Simulation summary

Task: estimate the vdW-DF-cx result for Zn4SeS2Te (space group Cm).
Answer: calculated energy gap 0.90 eV

Task: estimate the DD-r2SCANH result for Cd2Zn3S2Te3 (space group R3m, No. 160).
Answer: calculated energy gap 1.24 eV

Q: What does DD-r2SCANH give for BaSrBi2O2Se3 (space group Cm, No. 8)?
A: The calculated energy gap is 2.14 eV.

Q: What does HSE06 give for KLi2SeCl (space group I4mm, No. 107)?
A: The calculated energy gap is 3.69 eV.

Task: estimate the r2SCAN+rVV10 result for InCu (space group Pmma).
Answer: calculated energy gap 0.00 eV

Task: estimate the HSE06 result for Zr3C2P (space group P63/mmc).
Answer: calculated energy gap 0.00 eV

Q: What does HSE06 give for Mg3CuGa2Al3 (space group P-62m)?
A: The calculated energy gap is 0.00 eV.

Task: estimate the rev-vdW-DF2 result for MoPtAl2 (space group P4/mmm, No. 123) (under biaxial strain of -3% in the (001) plane).
Answer: calculated energy gap 0.00 eV

Q: What does HSE06 give for BaAl2Zn2 (space group I4/mmm, No. 139)?
A: The calculated energy gap is 0.00 eV.

Task: estimate the HSE06 result for HfAgPtZn (space group I-4m2, No. 119).
Answer: calculated energy gap 0.00 eV

Experiment gives unstrained ZnP2 (P41212) a band gap of 2.18 eV (single crystal, 293 K).
Q: What does r2SCAN give for red zinc diphosphide (uniaxial ε_[001] = -2.25%, ε_⊥ = 0)?
A: The calculated energy gap is 1.54 eV.

Q: What does LDA give for ZrTe2 (space group R-3m) (+2.4% uniaxial strain along [11-20])?
A: The calculated energy gap is 0.00 eV.

Experiment gives Bi2Te3 (tetradymite-type, R-3m) a band gap of 0.13 eV (300 K).
Task: estimate the SCAN+rVV10 result for Bi2Te3 (space group P21/m).
Answer: calculated energy gap 0.88 eV

Task: estimate the HSE06 result for Ag2CdGeSe2Te2 (space group C2, No. 5) (uniaxial [010] strain of +1%).
Answer: calculated energy gap 0.72 eV

Task: estimate the DD-r2SCANH result for ordered Sc0.25Al0.75N (space group P3m1, No. 156) (under biaxial strain of -3% in the (0001) plane).
Answer: calculated energy gap 4.64 eV

Task: estimate the B3PW91 result for Al2WO6 (space group P-31m) (at 2.5 GPa).
Answer: calculated energy gap 4.14 eV